Calculated properties

Calculations on phenacite (Be2SiO4) with rVV10 yield a C33 of 375 GPa, a C44 of 84.4 GPa and a C66 of 89.8 GPa. When it is measured, the C33 is 391 GPa and the C44 is 91.4 GPa. Calculations on cubic BaZrO3 with MS2 yield a C33 of 319 GPa, a C44 of 88.6 GPa and a C66 of 88.6 GPa. With r²SCAN+D3, we obtain for karrooite (MgTi2O5) a C33 of 275 GPa, a C44 of 84.6 GPa and a C66 of 54.9 GPa. With SCAN, we obtain for CsCl-type CsBr (space group Pm-3m) a C33 of 31.7 GPa, a C44 of 8.7 GPa and a C66 of 8.7 GPa. Measurements on it find a C44 of 7.5 GPa (single crystal, 293 K, ultrasonic). Calculations on MgAl2O4 spinel with vdW-DF3-opt2 yield a C33 of 266 GPa, a C44 of 144 GPa and a C66 of 144 GPa. When it is measured, the C44 is 153 GPa (298 K). With GGA-PBE, we obtain for rock salt NaBr (space group #225) a C33 of 38.7 GPa, a C44 of 9.6 GPa and a C66 of 9.6 GPa. In experiments on it, the C44 is 9.98 GPa (cubic, single crystal, 300 K). Calculations on benitoite-type BaTiSi3O9 with HSE06+D3 yield a C33 of 233 GPa, a C44 of 60.2 GPa and a C66 of 65.2 GPa. Calculations on ferroelectric NaNO2 with BLYP yield a C33 of 52.6 GPa, a C44 of 10.9 GPa and a C66 of 10.3 GPa. With LDA, we obtain for δ′-LiAl3 (space group Pm-3m) a C33 of 143 GPa, a C44 of 42.2 GPa and a C66 of 42.2 GPa. With rev-vdW-DF2, we obtain for chalcopyrite-type ZnSnP2 a C33 of 103 GPa, a C44 of 51.1 GPa and a C66 of 51.0 GPa. Calculations on Mo2N (space group #141) with PBE+D3 yield a C33 of 413 GPa, a C44 of 54.6 GPa and a C66 of 157 GPa. With revPBE, we obtain for rock-salt VN (space group Fm-3m) a C33 of 525 GPa, a C44 of 123 GPa and a C66 of 123 GPa. When VN (Fm-3m) is measured, the C44 is 133 GPa (film, line-focus acoustic microscopy). With GGA-PBEsol, we obtain for CdSb (space group #61) a C33 of 74.3 GPa, a C44 of 13.0 GPa and a C66 of 21.0 GPa. Calculations on NdPO4 (space group P21/c) with GGA-PBE yield a C33 of 159 GPa, a C44 of 51.2 GPa and a C66 of 49.8 GPa. With vdW-DF3-opt2, we obtain for zircon ErVO4 a C33 of 319 GPa, a C44 of 47.8 GPa and a C66 of 19.5 GPa. Measurements on ErVO4 (I41/amd) find a C33 of 313 GPa (Brillouin scattering), a C44 of 50.1 GPa (Brillouin scattering) and a C66 of 17.7 GPa (Brillouin scattering). With r²SCANh, we obtain for α-AgGaO2 (space group R-3m) a C33 of 465 GPa, a C44 of 12.3 GPa and a C66 of 85.1 GPa. With optB86b-vdW, we obtain for orthorhombic GdFeO3 a C33 of 262 GPa, a C44 of 80.4 GPa and a C66 of 105 GPa. With vdW-DF2, we obtain for rock salt LaTe (space group #225) a C33 of 113 GPa, a C44 of 8.6 GPa and a C66 of 8.6 GPa. With RPBE, we obtain for pyrite-type NiS2 a C33 of 133 GPa, a C44 of 53.5 GPa and a C66 of 53.5 GPa. Calculations on Nb2CAs MAX phase with SCAN yield a C33 of 373 GPa, a C44 of 172 GPa and a C66 of 115 GPa. Calculations on rock salt SrO (space group #225) with MS2 yield a C33 of 186 GPa, a C44 of 55.8 GPa and a C66 of 55.8 GPa. As measured, SrO (Fm-3m) has a C44 of 55.87 GPa (rock salt, 298 K). With revPBE, we obtain for RhSb3 (space group Im-3) a C33 of 164 GPa, a C44 of 44.5 GPa and a C66 of 44.5 GPa. With r²SCAN, we obtain for CeS (space group #225) a C33 of 200 GPa, a C44 of 26.5 GPa and a C66 of 26.5 GPa. With vdW-DF-cx, we obtain for NaLiHSiB3O8 (space group #14) a C33 of 123 GPa, a C44 of 33.3 GPa and a C66 of 29.4 GPa. With revPBE, we obtain for LuMnO3 (space group #185) a C33 of 307 GPa, a C44 of 91.1 GPa and a C66 of 53.3 GPa. With BLYP, we obtain for cubic KTaO3 a C33 of 388 GPa, a C44 of 97.0 GPa and a C66 of 97.0 GPa. In experiments on it, the C44 is 109 GPa (cubic, single crystal, 298 K). With r²SCANh, we obtain for AlB2-type ZrB2 (space group #191) a C33 of 455 GPa, a C44 of 265 GPa and a C66 of 270 GPa. Experiment gives ZrB2 (P6/mmm) a C33 of 436 GPa (hexagonal), a C44 of 248 GPa (hexagonal) and a C66 of 255.4 GPa (single crystal, 300 K, rectangular parallelepiped resonance). Calculations on hcp Zn (space group #194) with SCAN yield a C33 of 60.6 GPa, a C44 of 39.2 GPa and a C66 of 84.3 GPa. When it is measured, the C33 is 61 GPa (hcp, single crystal, 298 K), the C44 is 38.3 GPa (single crystal, 298 K, adiabatic) and the C66 is 63.6 GPa (hexagonal, single crystal, 298 K). Calculations on hexagonal CrH (space group #194) with LAK yield a C33 of 159 GPa, a C44 of 91.3 GPa and a C66 of 87.9 GPa. Calculations on zinc blende GaP (space group #216) with BLYP yield a C33 of 113 GPa, a C44 of 60.8 GPa and a C66 of 60.8 GPa. When it is measured, the C44 is 70.47 GPa (zincblende, single crystal, 300 K, n-type, 1-8e16 cm-3). With LDA, we obtain for CeOs4P12 (space group Im-3) a C33 of 375 GPa, a C44 of 124 GPa and a C66 of 124 GPa. Calculations on Nb2SnC MAX phase (space group #194) with BEEF-vdW yield a C33 of 250 GPa, a C44 of 96.3 GPa and a C66 of 79.0 GPa.